## orthorhombic BaSnZr2O6 (space group Pmm2)
PW91 results
V/N: 15.0 Å³/atom

## monoclinic Al6P2As3Sb (space group Cm), [001] axis strained uniaxially by -0.8%
PBE+D3(BJ) results
orientationally averaged effective hole mass (harmonic average): 0.297 m₀

## tetragonal Mn6PtNiN2 (space group P4/mmm), (001) biaxial strain, ε = -1.2%
LDA results
lattice parameter along the a axis: 3.619 Å
unit-cell parameter c: 7.359 Å
ρ: 10.53 g/cc
nearest-neighbor distance averaged over all atoms: 1.964 Å
d_min(N–first shell): 1.810 Å
first-shell N bond distance (max.): 1.855 Å

## rhombohedral Zr6CN3 (space group R3), (0001) biaxial strain, ε = -1.5%
r²SCAN results
lattice parameter along the a axis: 5.590 Å
unit-cell parameter c: 15.98 Å
ρ: 6.927 g/cc
nearest-neighbor distance averaged over all atoms: 2.261 Å
d_min(Zr–first shell): 2.256 Å
first-shell Zr bond distance (max.): 2.312 Å

## hexagonal AgCdN (space group P6_3/mmc), lattice fixed to that of AgZnN
PBEsol results
electronic density of states near the Fermi level (within about 0.2 eV): 0.253 states/eV per atom

## rhombohedral LiCuBi2S6 (space group R3), ε_biax = +2.4% in the (0001) plane, all other strains zero
PBEsol results
nearest-neighbor distance averaged over all atoms: 2.477 Å
d_min(S–first shell): 2.386 Å
first-shell S bond distance (max.): 2.805 Å

## trigonal SrMg2Bi2 (space group P-3m1), [11-20] axis strained uniaxially by -1.2%
PET-OMAD-S+D3(BJ) (machine-learned potential) results
strain-induced change in total energy: 0.767 meV per atom
uniaxial stress (+ tensile, − compressive): -0.666 GPa

## MoSiC2 (space group P-4m2), +3% biaxial strain in the (001) plane
PBE results
lattice strain perpendicular to the (001) planes: -2.761 %

## monoclinic ordered Sn0.5Ge2.5N4 (space group Pm)
PET-OMAD-S (machine-learned potential) results
lowest q = 0 optical phonon frequency ν_opt (minus sign if imaginary): 62.13 cm^-1

## HgZn4Se4Te (space group Imm2), +2.4% biaxial strain in the (001) plane
PBEsol+D3 results
average electron effective mass: 0.06 m₀

## rhombohedral ordered MgSn0.5Ge0.5O3 (space group R3), [11-20] axis strained uniaxially by -1%
HSE06@PBE results
calculated direct band gap: 4.786 eV

## Hf3Ni2Si3 (space group Cmcm), -1% biaxial strain in the (001) plane
PBEsol results
electronic density of states near the Fermi level (within about 0.4 eV): 0.492 states/eV per atom
strain-induced change in total energy: 3.587 meV per atom
mean in-plane stress (negative in compression): -3.751 GPa

## Co3Cu3Sn2 (space group Amm2), -1.5% biaxial strain in the (001) plane
PBEsol results
magnetic moment: 0.24 Bohr magnetons per atom

## orthorhombic scandium orthoaluminate (ScAlO3) (space group Imma)
r²SCAN results
V/N: 9.5 Å³/atom
observed: ScAlO3 (Pnma): volume = 9.30 Å³/atom (283 K, diffraction)

## trigonal ordered Al0.5Ga0.5P (space group P3m1)
PBEsol results
ρ: 3.246 g/cc
nearest-neighbor distance averaged over all atoms: 2.359 Å
lattice parameter along the a axis: 3.847 Å
unit-cell parameter c: 12.66 Å
mean Al-site bond distance (CN = 4): 2.364 Å

## rhombohedral ordered Sb1.5P0.5As2Ga (space group R3m)
PBEsol results
remark: doubtful: the cells may differ in a second way, such as a distortion that only some of them made, so their differences needn't come from the stated change
calculated energy gap: 0.00 eV

## rhombohedral Cs2FI (space group R-3m), at a pressure of 1.5 GPa
MACE-MPA-0 (machine-learned potential) results
V/N: 37.6 Å³/atom

## orthorhombic tin(IV) oxide (SnO2) (space group Fddd)
rigid-ion Morse (force field) results
V/N: 24.1 Å³/atom
observed: SnO2 (P42/mnm): volume = 11.92 Å³/atom (diffraction)

## monoclinic ordered CuIn0.75Al0.25O2 (space group P2/m), [001] axis strained uniaxially by +1%
PET-OMAD-S (machine-learned potential) results
V/N: 12.7 Å³/atom

## tetragonal ordered In0.25Ga0.25Sc0.5N (space group P-42m)
PBE results
compression modulus: 139 GPa

## rhombohedral ordered In2S1.5Se1.5 (space group R32), (10-10) biaxial strain, ε = -3.6%
PBE results
strain-induced change in total energy: 16.20 meV per atom
mean in-plane stress (negative in compression): -2.801 GPa

## tetragonal LaAlSe3 (space group I-4m2)
PBE results
remark: doubtful: the gap is so narrow that the bands may be inverted
orientationally averaged effective hole mass (harmonic average): 2.728 m₀

## V3B2 (space group P4/mbm), +3% shear strain between [001] and [100]
PET-MAD-S 1.6 (machine-learned potential) results
strain-induced change in total energy: 5.302 meV per atom
τ_shear: 5.855 GPa

## CsCl-type AuMg
PBE results
electronic density of states near the Fermi level (within about 0.2 eV): 0.280 states/eV per atom
mean Fermi speed: 12.98 10⁵ m/s